CdB2GeO6 in R-3
functional: hybrid DFT (HSE06)
calculated band-gap energy: 5.46 eV

HfZr2PbO8 in I-42m, at 10 GPa
functional: r²SCANh
calculated band-gap energy: 3.55 eV

Sn2Ge7Si3 in P3m1
functional: r²SCANh
remark: doubtful
calculated band-gap energy: 0.18 eV

orthorhombic FeAs2 in Pnnm, no. 58
functional: DFT (r2SCAN)
calculated band-gap energy: 0.51 eV
experiment: band gap = 0.22 eV (marcasite/loellingite type, thermal gap, from slope Eg/2kT, intrinsic above 170 K, resistivity vs temperature)

K2NiF4-type Rb2MgF4 in I4/mmm, +1% uniaxial strain along [100]
functional: DD-PBE0
remark: doubtful: the differences between the cells may be largely numerical noise or rounding
calculated band-gap energy: 11.93 eV

rhombohedral InS in R-3m, no. 166
functional: DFT-LDA
calculated band-gap energy: 0.65 eV
experiment: InS (orthorhombic, Pnnm): band gap = 2.07 eV (4.2 K)

Ba2LaZrO6 in C2/m, -1.6% uniaxial strain along [010]
functional: v2-sregTM
calculated band-gap energy: 0.00 eV

Cd2Sn2S3Se in R3m, on the lattice of Pb2Sn2S3Se
functional: DFT-LDA
calculated band-gap energy: 0.37 eV

monoclinic MgZnPb2Br8 in C2/m, no. 12
functional: HSE06+D3(BJ)
calculated band-gap energy: 3.42 eV

tetragonal Hf2Pt3 in I4/mmm, no. 139
functional: hybrid DFT (HSE06)
calculated band-gap energy: 0.00 eV

monoclinic ZrTaGe2Si2 in C2/m, no. 12
functional: AM05
calculated band-gap energy: 0.00 eV

α-V2O5 in Pmmn, no. 59, +1.5% (100) biaxial strain
functional: hybrid DFT (HSE06)
calculated band-gap energy: 3.48 eV
experiment: unstrained V2O5 (orthorhombic layered (Pmmn)): optical gap = 2.3 eV (single crystal, 300 K, transmission EELS)